Formula	Space group	Case	Functional	Remark	Result	experiment
Ga3P2As	P3m1	-	r2SCAN0	-	calculated minimum direct energy gap 3.083 eV	-
Al2O3	R-3	+1.5% shear deformation between [1-100] and [0001]	r2SCAN+rVV10	-	calculated minimum direct energy gap 6.623 eV	unstrained Al2O3 (α, R-3c): band gap 8.8 eV (direct)
RbNiRe2O8	P-3	-	PBE+U	-	cell volume per atom 18 Å³ per atom	-
In3GaS6	R3	-	PBE	-	polycrystalline shear modulus in the Voigt-Reuss-Hill approximation 22.44 GPa; Young's modulus (Voigt–Reuss–Hill average) 61.04 GPa; elastic stiffness coefficient c11 116.9 GPa; elastic stiffness coefficient c12 68.10 GPa; elastic stiffness coefficient c13 44.83 GPa	-
perovskite TiFeO3	Pnma	-	PBEsol	not the ground state	lattice constant a 5.199 Å; b-axis lattice constant 7.403 Å; c 5.099 Å; density 5.135 g/cc; average nearest-neighbor distance ⟨dNN⟩ 1.967 Å; shortest O–neighbor distance in the first coordination shell 1.951 Å	TiFeO3 (ilmenite, R-3): density 4.7 g/cm³ (specific gravity)
VAg3Mg2O6	Fddd	-	PBE+U	-	E_form -1.7 eV per atom	-
MoN	P63/mmc	(0001)-plane biaxial strain: +1.6%, cell clamped out of plane	r²SCAN	-	calculated bandgap energy 0.0 eV	unstrained MoN (P63mc): band gap 0 eV (a metal, no gap)
zinc-blende ZnO	-	(111) biaxial strain, ε = -1.5%	PBE	doubtful	calculated bandgap energy 0.7 eV	unstrained ZnO (zinc blende, F-43m): band gap 3.27 eV
BaSrBi6	P4/mmm	-	PET-OMAD-S (machine-learned potential)	-	E_form -0.5 eV per atom	-
VNb2TaO10	Amm2	-	PBEsol	-	electron effective mass m* 1.07 m0	-
CdHf5	P-62m	-	SevenNet-0 (machine-learned potential)	-	elastic stiffness coefficient c44 11.61 GPa; Hill-averaged Poisson ratio 0.468; polycrystalline longitudinal elastic wave velocity vl 2.870 km s⁻¹; speed of sound (shear waves, polycrystal) 0.706 km s⁻¹; Debye temperature ΘD from the average sound velocity 85.47 K	-
Al2GaAs3	Cmcm	under 4 GPa pressure	PBE	-	mean density of states in a window of roughly ±0.4 eV centred on EF 0.381 states/eV per atom	-
Ga2TeSe	R3m	-	PBE+D4	-	cell volume per atom 27 Å³ per atom	-
FeMn3La4Si4	Pmm2	-	PBEsol	-	magnetic moment per atom 0.4 μB per atom	-
Al2SiO5	Cmcm	-	LDA	doubtful: it includes the strain energy of another functional's geometry	relative total energy (Pnma phase taken as zero) 41.32 meV/atom	-
Ge4Te3S	-	sheet, +2.4% biaxial strain in its plane	PBE0@PBE	-	IP 5.1 eV	-
B2Nb2SO7	Cm	(010) biaxial strain, ε = -2%	PET-OMat-S (machine-learned potential)	-	strain energy per atom 11.46 meV/atom; mean in-plane stress σ∥ (positive = tensile) -9.071 GPa	-
NiAl	R-3m	on the lattice of PtAl	LDA	-	magnetic moment per atom 0.0 μB per atom	-
SnCuAgSe3	Cm	+1.5% axial strain in the [100] direction	PBEsol	doubtful	mean density of states in a window of roughly ±0.2 eV centred on EF 0.090 states/eV per atom	-
TaSi4C5	R3m	-	PET-OMat-S (machine-learned potential)	-	lowest optical phonon frequency at Γ (imaginary shown as negative) 73.86 cm-1	-
SiAs2CSe5	P3m1	-	rev-vdW-DF2	doubtful	mean density of states in a window of roughly ±0.2 eV centred on EF 0.254 states/eV per atom	-
Ga4NPAs2	Pmm2	-	PBEsol+D3	-	calculated bandgap energy 0.0 eV	-
Ga3In3Se4Te2	-	nanosheet	PBE	-	lattice constant a 4.052 Å; b-axis lattice constant 21.01 Å; average nearest-neighbor distance ⟨dNN⟩ 2.588 Å; geometric thickness (center to center of the outermost atoms) 5.386 Å	-
ZrHfPbBaO6	Pmmm	-1% axial strain in the [010] direction	rSCAN	doubtful	hole effective mass (harmonic mean over directions) 1.606 m0	-
Ga6N5P	Cm	-	PBEsol+D3	-	cell volume per atom 13 Å³ per atom	-
WZrCu2O6	R-3	-	PBEsol	-	calculated bandgap energy 0.5 eV	-
ordered Mg0.5Cd0.5SnO3	R3	(0001) biaxial strain, ε = +1%	SevenNet-l3i5 (machine-learned potential)	-	strain energy per atom 2.431 meV/atom; mean in-plane stress σ∥ (positive = tensile) 3.040 GPa	-
GaAg6Sb	Pmm2	-1.5% axial strain in the [100] direction	r²SCAN	-	cell volume per atom 18 Å³ per atom	-
Hf3Bi2S3	P-62m	-	PBEsol	-	mean density of states in a window of roughly ±0.2 eV centred on EF 0.241 states/eV per atom	-
Al3In3PSb5	P3m1	keeping the Ga3Al3PSb5 lattice	LDA	-	average nearest-neighbor distance ⟨dNN⟩ 2.564 Å; average distance from the In site to its 4 nearest neighbors 2.648 Å	-
hexagonal GeSb4Te7	P-3m1	(0001) biaxial strain, ε = +2%	rVV10	-	strain energy per atom 5.303 meV/atom; mean in-plane stress σ∥ (positive = tensile) 1.258 GPa	-
HfSiO4	F-43m	-2.4% biaxial strain in the (001) plane	PBE	-	density 3.249 g/cc; average nearest-neighbor distance ⟨dNN⟩ 1.678 Å; shortest Hf–neighbor distance in the first coordination shell 1.930 Å; distance from Hf to its farthest first-shell neighbor 1.930 Å; strain component in the direction normal to (001) 3.623 %	unstrained HfSiO4 (hafnon, I41/amd): density 6.97 g/cm³ (calculated from X-ray cell, synthetic)